Simulation summary

1. MgCoAl4 intermetallic [Pmma]: PBEsol ρ(300 K) for 8 nm × 8 nm wire 20.9 μΩ·cm
2. Fe2Rh intermetallic [I4/mmm], (103) facet: r²SCAN surface energy 2.34 J m⁻²
3. Cs2Sn5Si3B16N16F24 [P1]: HSE06, of the electrons alone, at long wavelengths RI 1.571, linear birefringence 0.227
4. AgCd3 intermetallic [I4/mmm], (112) facet: r²SCAN surface energy 0.45 J m⁻²
5. W2C [Pbcn]: the Boltzmann equation for a metal (on r2SCAN's electron-phonon coupling, with PBEsol's spin-orbit correction) electron λ_mfp (300 K, r2SCAN, any SOC correction applied) 3.1 nm, phonon-limited electrical resistivity at 300 K 45.88 μΩ·cm, ρ(300 K) for 8 nm × 8 nm wire (r2SCAN, SOC-corrected where applicable) 51.8 μΩ·cm, Drude relaxation time at 300 K (r2SCAN, with any spin-orbit correction) 5.7 fs, r2SCAN electrical resistivity anisotropy ratio (max/min, including any SOC correction) 1.55, lowest principal value of ρe-ph at 300 K from r2SCAN with any correction for spin-orbit interaction 39.65 μΩ·cm [measured: resistivity 76 μΩ cm (orthorhombic)]
6. HfSe3 [P21/m], temperature: 300: r2SCAN+rVV10 phonon thermal conductivity κph in the direction where it is highest, from the Boltzmann equation with r2SCAN at 300 K 8.51 W m⁻¹ K⁻¹, r2SCAN-BTE orientationally averaged lattice thermal conductivity at 300 K in the isotopically pure limit 4.67 W m⁻¹ K⁻¹, four-phonon contribution to the total scattering rate of heat-carrying phonons at 300 K (BTE, r2SCAN) 11.0 %, r2SCAN BTE mean free path Λ50 at 50% thermal conductivity accumulation at 300 K 39.1 nm, lattice thermal conductivity along the a axis at 300 K from the Boltzmann transport equation with r2SCAN 4.43 W m⁻¹ K⁻¹, r2SCAN lattice thermal conductivity κL in the b direction at 300 K from the phonon Boltzmann equation 8.51 W m⁻¹ K⁻¹
7. As1 Rh4 Si3 [Cmc21]: r²SCAN degree of current spin polarization (negative when minority-spin dominated) 0.00 %, smallest principal value of the plasma frequency tensor 1.61 eV, maximum directional plasma frequency ωp,max 4.90 eV, ρλ figure of merit 30.2 10⁻¹⁶ Ω m², ρλ figure of merit along the optimum axis 13.6 10⁻¹⁶ Ω m², ρλ figure of merit along the least favorable axis 84.2 10⁻¹⁶ Ω m²
8. CdZnSe2 [P-4m2]: G0W0 with the Wannier-Mott model (from r2SCAN) (remark: with the binding by the Wannier-Mott model) computed optical energy gap from BSE on top of G0W0 2.02 eV, G0W0-BSE energy of the first direct exciton 2.02 eV [measured: CdZnSe2 (alloy, F-43m): band gap 2.1 eV (experimental value quoted from Adachi's 2009 compilation)]
9. Co3IrO6 [R3]: r²SCAN magnetization M 0.00 μB per atom
10. zirconium nitride (Zr8N7) [Fm-3m], spin-orbit: if heavy: r²SCAN ω_log (r2SCAN, with any SOC correction) 28.9 meV, clean-limit London penetration depth (r2SCAN, with any spin-orbit correction) 69 nm, clean-limit coherence length (r2SCAN, with any SOC correction) 38 nm, relative width of the superconducting gap distribution on the Fermi surface in r2SCAN, with any spin-orbit coupling correction 53 %, λ × mean-squared phonon energy from r2SCAN (SOC correction included, if any) 990 meV²
11. Zn2Ge5N8 [Pmn21]: r²SCAN magnetization M 0.00 μB per atom
12. chromium boride (CrB2) [P63/mmc], (10-12) facet: r²SCAN surface energy 2.66 J m⁻²
13. indium aluminum oxide (InAlO3) [R3c]: r²SCAN volume 10.2 A^3/atom
14. CsRh5S8 [C2/m], temperature: 300: derived from AMSET without the carriers' screening of phonons (r2SCAN's bands fitted to HSE06's, with spin-orbit coupling), and from the phonons' Boltzmann equation (r2SCAN) p-type zT_max at 600 K with κ_lat extrapolated from 300 K 0.6
15. potassium tantalum molybdenum oxide (K8TaMo7O24) [Pm-3m]: r2SCAN, from the optical spectrum ωp,intra 4.55 eV
16. scandium zirconium nitride (ScZr3N3) [Cm]: PBEsol volume 13.4 A^3/atom